First-principles data

InNiPdAl (#216) / PBEsol / bulk modulus 154 GPa
IrPt2Pd (P4/mmm), on the lattice of CoPt2Pd / r2SCAN (remark: doubtful) / density of states within about 0.2 eV of the Fermi level 1.566 states/eV per atom
Tl2SnSe2O8 (#166) / PBEsol / bulk modulus 35 GPa
8H-zinc sulfide, -3.6% isotropic strain within the (10-10) plane / r2SCAN (remark: without LO-TO splitting) / highest zone-center phonon frequency 364 cm⁻¹ [measured: unstrained ZnS (F-43m): highest zone-centre phonon 278 cm⁻¹ (at 16 K, by Raman scattering)]